Calculated properties

With M06-SX, we obtain for CsVS3 (space group C2221) a calculated minimum direct band gap of 0.519 eV. Calculations on orthorhombic Sb2Se3 with B3PW91 yield a calculated minimum direct band gap of 1.982 eV. When it is measured, the smallest direct gap is 1.17 eV (orthorhombic, 298 K). Calculations on rhombohedral Se (space group R-3) (at 6 GPa) with HSE06+D3 yield a calculated minimum direct band gap of 1.806 eV. Experimentally, Se (P3221) at ambient pressure has a smallest direct gap of 1.95 eV (at an unstated temperature). With HSE06, we obtain for Ca2SnO4 (space group Pbam) (ε_biax = +3% in the (001) plane, all other strains zero) a calculated minimum direct band gap of 4.316 eV, a total energy per atom referenced to zero strain of 20.92 meV atom⁻¹ and a direction-averaged in-plane stress σip (positive for tension) of 7.970 GPa. Experimentally, unstrained Ca2SnO4 (Pbam) has a band gap of 5.05 eV. Calculations on NiO2F2 (space group P-1) (at the lattice parameters of PdO2F2) with GW (G0W0@r²SCAN) yield a calculated minimum direct band gap of 2.436 eV. Calculations on Ag8SF6 (space group R-3) (ε_biax = +1.5% in the (10-10) plane, all other strains zero) with HSE06 yield a calculated minimum direct band gap of 1.313 eV. Calculations on wurtzite ZnO (+1% uniaxial deformation along [1-100], cell otherwise fixed) with r²SCAN+D3(BJ) yield a calculated minimum direct band gap of 1.232 eV. Measurements on unstrained ZnO (P63mc) find a band gap of 3.37 eV (powder, 10 K, photoluminescence). Calculations on Cd7S6Se (space group R3m) with GGA-PBEsol yield a calculated minimum direct band gap of 0.656 eV. With HSE06, we obtain for CdAl4P4Te (space group R3m) (-1% axial strain in the [11-20] direction) a calculated minimum direct band gap of 1.598 eV. Calculations on Al3AsSb2 (space group P-4m2) with HSE06 yield a calculated minimum direct band gap of 1.400 eV and a hole eff. mass (directional harmonic avg.) of 0.223 m₀. With r²SCANh, we obtain for zinc-blende SiGe a calculated minimum direct band gap of 2.700 eV. Calculations on Sr3Ca3SiS8 (space group R-3m) with HSE06 yield a calculated minimum direct band gap of 2.138 eV.